Calculations on Mg5SSe4 (I4/mmm, #139) (-1.5% biaxial strain in the (001) plane) with DFT-HSE06 yield a computed smallest direct gap of 3.171 eV.
With BLYP, we obtain for NaIn2Br3 (Immm) a computed smallest direct gap of 2.354 eV.
With vdW-DF2, we obtain for CaAgRhH6 (F-43m) (+0.75% uniaxial strain along [001]) a computed smallest direct gap of 3.081 eV.
With DFT-r2SCAN, we obtain for the actinium zinc vanadium nitride AcZn2VN4 (I-42m, #121) a computed smallest direct gap of 1.810 eV.
With DFT-r2SCAN, we obtain for the aluminum niobium oxide AlNbO4 (P21/c, #14) a computed smallest direct gap of 2.240 eV.
With optB88-vdW+U, we obtain for the lutetium copper gallium sulfide LuCu2GaS4 (I-4, #82) a computed smallest direct gap of 1.780 eV.
Calculations on Ga2AlB2P5 (R3m, #160) (on the lattice of Ga2AlB2As5) with DFT-HSE06 yield a computed smallest direct gap of 1.444 eV.
In the lab, unstrained ZnTa2O6 (Pbcn) shows a band gap of 4.36 eV. Calculations on ZnTa2O6 (P42/mnm) (+3% uniaxial strain along [001]) with DD-r²SCANH yield a computed smallest direct gap of 4.937 eV.
With DFT-HSE06, we obtain for the sodium scandium sulfide NaScS2 (R-3m, #166) (on the lattice of NaAlS2) a computed smallest direct gap of 3.476 eV.
Calculations on Sn2CN4 (Aea2) (+2.4% uniaxial strain along [001], other dimensions held) with DFT-HSE06 yield a computed smallest direct gap of 2.850 eV.
With DFT-HSE06, we obtain for the lithium thallium gallium sulfide Li2TlGaS4 (I-4, #82) (on the lattice of Li2TlGaSe4) a computed smallest direct gap of 2.464 eV.
Experimentally, BN (hexagonal layered, P63/mmc) has a smallest direct gap of 6.36 eV (film, 300 K, photocurrent excitation spectroscopy). Calculations on wurtzite BN with r²SCAN+D3(BJ) yield a computed smallest direct gap of 8.991 eV.
With DFT-HSE06, we obtain for CsRbGeBr4 (I4mm, #107) (-1% biaxial strain in the (110) plane) a computed smallest direct gap of 1.669 eV.
Calculations on the indium gallium aluminum phosphide In4GaAl3P8 (P-4m2, #115) with DFT-PBEsol yield a computed smallest direct gap of 1.433 eV.
With HSEsol, we obtain for the silver copper gallium selenide AgCuGa2Se4 (I-42m, #121) a computed smallest direct gap of 0.714 eV.
With DFT-HSE06, we obtain for Au3NbSe2Te2 (Cmm2) a computed smallest direct gap of 1.928 eV.
Calculations on Ag2CdGeTe2Se2 (C2, #5) (+0.75% biaxial strain in the (100) plane) with evGW0@r²SCAN yield a computed smallest direct gap of 0.549 eV.
With v2-sregTM, we obtain for scheelite CaWO4 a computed smallest direct gap of 4.325 eV.
With HISS+SOC, we obtain for Ga5Al2SbAs6 (R3m) a computed smallest direct gap of 0.699 eV and a hole mass (harmonic mean over directions) of 0.196 m_e.
With HSE03, we obtain for MgZn5S2Se4 (Cm, #8) (-1.5% uniaxial strain along [001]) a computed smallest direct gap of 2.587 eV.
With WC, we obtain for Li2ScRhO4 (P2/m) a computed smallest direct gap of 1.306 eV.
With DFT-HSE06, we obtain for Ba3SrCa2S6 (Cm) a computed smallest direct gap of 3.329 eV.
With DD-RSH-CAM, we obtain for InAl3Sb2P2 (P3m1, #156) (+0.5% uniaxial strain along [1-100]) a computed smallest direct gap of 0.754 eV.
Calculations on TiOs2Sn intermetallic (Fm-3m, #225) with HSEsol yield a computed smallest direct gap of 1.347 eV, a shear modulus (Hill average) of 154.1 GPa, a Young's modulus (Hill average) of 390.9 GPa, an elastic constant C11 of 472.4 GPa, an elastic constant C12 of 185.8 GPa and an elastic constant C44 of 161.8 GPa.
Calculations on GaB2NAs2 (P3m1) with PBE0 yield a computed smallest direct gap of 1.561 eV.
Calculations on FeRu3Ga12 intermetallic (Amm2, #38) (+3.6% biaxial strain in the (001) plane) with DFT-HSE06 yield a computed smallest direct gap of 0.990 eV, an energy relative to the unstrained cell of 31.24 meV/atom and a mean in-plane stress, positive in tension of 7.707 GPa.
Calculations on AsNO (Cc, #9) with GW (G0W0@r²SCAN) yield a computed smallest direct gap of 5.579 eV.
With HISS, we obtain for AgGaCl3Br (P1, #1) (+2% uniaxial strain along [100]) a computed smallest direct gap of 5.489 eV.
With HISS, we obtain for AgCuIn2S4 (I-42m) a computed smallest direct gap of 1.726 eV and a hole mass (harmonic mean over directions) of 0.440 m_e.
With DFT-HSE06, we obtain for SnGeSi (P-3m1, #164) (remark: doubtful) a computed smallest direct gap of 0.209 eV.
With PBEsol0, we obtain for Na2TlNbO4 (I-42m) a computed smallest direct gap of 5.404 eV.
With DFT-HSE06, we obtain for In2Al2PAs3 (R3m, #160) (+2.25% shear strain between [1-100] and [11-20]) a computed smallest direct gap of 1.420 eV, an energy relative to the unstrained cell of 1.623 meV/atom and a shear stress of 0.926 GPa.